{"formula": "ZrN", "sg": "P63/mmc", "xc": "DFT (r2SCAN)", "remark": "without LO-TO splitting", "highest optical phonon frequency at Γ [1/cm]": 623}
{"formula": "WMoSe3Te", "sg": "P3m1", "case": "-1.5% uniaxial strain along [1-100]", "xc": "HSE06@PBE", "calculated smallest direct gap [eV]": 1.682}
{"formula": "RhCu2Al2", "sg": "R3m", "xc": "DFT-PBEsol", "cell volume per atom [Å^3/atom]": 13}
{"formula": "Ag2In2Si", "sg": "Cm", "case": "at 4 GPa", "xc": "DFT (LDA)", "cell volume per atom [Å^3/atom]": 18}
{"formula": "Zr2S3Se", "sg": "P3m1", "xc": "PBE+D3(BJ)", "C33 [GPa]": 48.82, "C44 [GPa]": 13.58, "hole effective mass m_h* harmonically averaged over directions [m₀]": 0.295}
{"formula": "NaMgAs", "sg": "P4/nmm", "case": "+2.4% biaxial strain in the (001) plane, other dimensions held", "xc": "PBE0@PBE", "calculated band gap [eV]": 2.1}
{"formula": "NbS2", "case": "sheet, +1% biaxial strain in its plane", "xc": "PET-OMat-S (machine-learned potential)", "energy relative to the unstrained structure [meV per atom]": 2.657, "mean in-plane stress (σ_xx + σ_yy)/2 (negative in compression) [N/m]": 1.286}
{"formula": "cubic RbPbBr3", "sg": "Pm-3m", "case": "at 4 GPa", "xc": "SCAN", "hole effective mass m_h* harmonically averaged over directions [m₀]": 0.095}
{"formula": "tetragonal SrRuO3", "sg": "I4/mcm", "case": "+3% uniaxial strain along [001]", "xc": "PET-OMat-S (machine-learned potential)", "cell volume per atom [Å^3/atom]": 13, "expt.": "unstrained SrRuO3 (Pnma): volume 12.08 Å³/atom (diffraction)"}
{"formula": "MgCl2", "sg": "Pnnm", "xc": "SevenNet-0 (machine-learned potential)", "lowest optical-branch frequency at the BZ center (negative for an imaginary mode) [1/cm]": 41.19}
{"formula": "Cd3BiPAs2", "sg": "P-6m2", "xc": "DFT (r2SCAN)", "E_f [eV/atom]": 0.1}
{"formula": "rock-salt TiN", "sg": "Fm-3m", "xc": "DFT-PBEsol", "bulk modulus K [GPa]": 305, "expt.": "bulk modulus 325 GPa (cubic)"}